Computed values

## RuB2 [Pmmn], +1% biaxial strain in the (100) plane
rev-vdW-DF2 results
volume: 9.2 Å³ per atom
experiment: unstrained RuB2 (Pmmn): volume = 8.97 Å³/atom (diffraction)

## OsOBr$_2$ [No. 71]
vdW-DF3-opt2 results
DOS near E$_F$ (about ±0.2 eV): 0.231 states/eV per atom
avg. Fermi velocity v$_F$: 7.778 10⁵ m/s